{"compound": "tetragonal UIrGa5", "space_group": "P4/mmm", "method": "MS0", "electronic density of states near the Fermi level (within about 0.2 eV) [states/eV per atom]": 0.499}
{"compound": "orthorhombic Ta6CAs5", "space_group": "Amm2", "method": "r²SCAN", "formation energy per atom [eV per atom]": -0.02}
{"compound": "triclinic C4H12Br6O4Ta2", "space_group": "P-1", "system": "at 1 GPa", "method": "rVV10", "remark": "without LO-TO splitting", "maximum zone-center phonon frequency (no LO-TO splitting) [cm⁻¹]": 3089}
{"compound": "monoclinic C14H8O2", "space_group": "P21/c", "expt.": "volume = 9.87 Å³/atom (diffraction)", "method": "HSE06+D3(BJ)", "average volume per atom [Å³ per atom]": 10.0}
{"compound": "cubic Tl2WBr6", "space_group": "Fm-3m", "system": "under biaxial strain of -3% in the (111) plane", "method": "r²SCAN+SOC", "electronic density of states near the Fermi level (within about 0.2 eV) [states/eV per atom]": 0.932, "energy relative to the unstrained structure [meV atom⁻¹]": 7.705, "mean in-plane normal stress in the tension-positive convention [GPa]": -1.491}
{"compound": "Co4AgRu5", "space_group": "P4/mmm", "system": "-2% uniaxial strain along [100]", "method": "PBEsol", "remark": "doubtful", "highest spin magnetic moment among all atomic sites [μB]": 0.807}
{"compound": "orthorhombic PuGe", "space_group": "Pnma", "system": "under biaxial strain of +1.5% in the (100) plane, other dimensions fixed", "method": "PBEsol", "⟨dNN⟩ [angstrom]": 2.807, "minimum first-shell coordination distance d_min of Pu [angstrom]": 2.970, "longest Pu bond length in the first coordination shell [angstrom]": 3.431}
{"compound": "Zn3SnSi2O8", "space_group": "C2/m", "method": "HSE06", "computed bandgap [eV]": 3.21}